Simulation summary

| compound | space group | case | theory | remark | result | lab value |
|---|---|---|---|---|---|---|
| ZnMgSe2 | P-4m2 | +1.5% (001) biaxial strain | mBEEF | - | volume 24.9 Å³/atom | - |
| GaAlN2 | Cm | - | SCAN0 | - | calculated band gap 5.25 eV | - |
| CsNaLiTaS4 | I-4 | - | r²SCAN+D3(BJ)+SOC | - | volume 27.1 Å³/atom | - |
| WZ indium monophosphide | - | sheared by +1.5% between the [11-20] and [0001] axes | DFT (r2SCAN) | without LO-TO splitting | highest zone-center phonon frequency 332 cm-1 | unstrained InP (zinc blende (B3), F-43m): highest zone-centre phonon 306.9 cm⁻¹ (confocal micro-Raman) |
| BiInPd | P6_3mc | - | PET-OMat-S (machine-learned potential) | - | volume 25.3 Å³/atom | - |
| η-AuSn4 | Ccce | - | HISS | - | density of states within about 0.4 eV of the Fermi level 0.349 states/eV per atom | - |
| Pt2HfS4Se2 | P-3m1 | - | HSE12s | - | calculated smallest direct gap 1.745 eV | - |
| Pd2InAl | P4/mmm | - | DFT (r2SCAN) | doubtful | mean Fermi velocity 9.297 10⁵ m/s | - |
| perovskite strontium ferrate(IV) | - | - | hybrid DFT (HSE06) | without LO-TO splitting | highest zone-center phonon frequency 534 cm-1 | highest zone-centre phonon 559 cm⁻¹ (cubic perovskite, 300 K, far-infrared ellipsometry) |
| BiZnCsF6 | P312 | - | hybrid DFT (HSE06) | without LO-TO splitting | highest zone-center phonon frequency 438 cm-1 | - |
| RbLaIn2Cl6 | R3 | -0.8% biaxial strain in the (10-10) plane | DFT-PBEsol | - | calculated smallest direct gap 3.112 eV | - |
| 2H-silver gallate | - | - | DFT (r2SCAN) | - | volume 12.0 Å³/atom | AgGaO2 (Pna21): volume 13.59 Å³/atom (293 K, diffraction) |